We ran DD-r2SCANH on Be2CuGaTe4 (space group I-42m, #121) and found that its calculated width of the largest electronic gap close to EF is 1.635 eV and its calculated energy separation between the highest filled and lowest empty states is 1.635 eV.
We ran HSE on a Si-for-P substitution (site 5 of 7) in Ga2Al5P7 (space group R3m, #160) (1 in every 21 substituted) and found that its calculated width of the largest electronic gap close to EF is 1.767 eV and its calculated energy separation between the highest filled and lowest empty states is 0.000 eV.
When a Mn-for-Cr substitution (site 1 of 4) in KCr3S5 (space group C2/m, #12) (1 in every 12 substituted) is calculated with HISS (remark: not the ground state), the calculated width of the largest electronic gap close to EF is 1.408 eV, the calculated energy separation between the highest filled and lowest empty states is 1.408 eV, the total spin magnetic moment of the cell is 37 μB and the maximum local spin moment is 4.079 μB.
We ran HSE on Cu substituting for Si in FeSi-type RuSi (space group P213) (1 in 16) and found that its calculated width of the largest electronic gap close to EF is 0.355 eV and its calculated energy separation between the highest filled and lowest empty states is 0.000 eV. When undoped RuSi (P213) is measured, the band gap is 0.26 eV (electrical transport).
We ran HSE on CuAlSSe (space group Cc, #9) and found that its calculated width of the largest electronic gap close to EF is 2.699 eV and its calculated energy separation between the highest filled and lowest empty states is 2.699 eV.
When a Zn-for-Au substitution in LiAuP2 (space group Cc, #9) (1 in every 10 substituted) is calculated with r2SCAN+SOC, the calculated width of the largest electronic gap close to EF is 0.329 eV and the calculated energy separation between the highest filled and lowest empty states is 0.000 eV.
We ran HSE on a Te-for-At substitution in AgIn2Po3At (space group P1, #1) (1 in every 4 substituted) and found that its calculated width of the largest electronic gap close to EF is 0.437 eV and its calculated energy separation between the highest filled and lowest empty states is 0.000 eV.
We ran DFT-LDA on TlSbP2S6 (space group P2_1, #4) and found that its calculated width of the largest electronic gap close to EF is 1.931 eV and its calculated energy separation between the highest filled and lowest empty states is 1.931 eV. Experimentally, TlSbP2S6 (P21) has a band gap of 2.34 eV (powder, diffuse reflectance).
We ran SCAN+rVV10 on a Sn-for-In substitution in InAl4P5 (space group I-4m2, #119) (1 in every 5 substituted) and found that its calculated width of the largest electronic gap close to EF is 1.823 eV and its calculated energy separation between the highest filled and lowest empty states is 0.000 eV.
When a neutral In-on-Al antisite defect in ScIn2AlO6 (space group R3, #146) (40-atom host supercell) is calculated with r²SCAN, the calculated width of the largest electronic gap close to EF is 3.398 eV and the calculated energy separation between the highest filled and lowest empty states is 3.398 eV.
When a Ba-for-Cs substitution (10-fold site) in CsPH (space group P1, #1) (1 in every 12 substituted) is calculated with HSE, the calculated width of the largest electronic gap close to EF is 2.447 eV and the calculated energy separation between the highest filled and lowest empty states is 0.000 eV.
We ran HSE06+D3(BJ) on Se (space group P3_121, #152) and found that its calculated width of the largest electronic gap close to EF is 1.153 eV and its calculated energy separation between the highest filled and lowest empty states is 1.153 eV. When Se (P3121) is measured, the band gap is 1.74 eV (hexagonal, 300 K).